Pb2Se3S (Fmm2); RPA@r2SCAN (remark: doubtful: it includes the strain energy of another functional's geometry); formation energy from the elements: -0.4 eV/atom
Nb4W5 (P-3m1); HSE06; formation energy from the elements: -0.1 eV/atom
Ag2HgSiSe3Te (Cm); PBEsol; formation energy from the elements: -0.2 eV/atom
CaTaN2 (R-3m); RPA@r2SCAN; formation energy from the elements: -1.3 eV/atom [lab value: formation enthalpy -643.7 kJ/mol (powder, high-temperature oxide melt drop solution calorimetry)]
Cu2HgPbS2Te2 (Fmm2); PBEsol; formation energy from the elements: -0.1 eV/atom
Rb3AuCl2 (I4/mmm); PBEsol; formation energy from the elements: -1.3 eV/atom
Ag5Si (P-62m); HSE06; formation energy from the elements: 0.1 eV/atom
In4GaP5 (I-4); r2SCAN+SOC (remark: doubtful: it includes the strain energy of another functional's geometry); formation energy from the elements: -0.4 eV/atom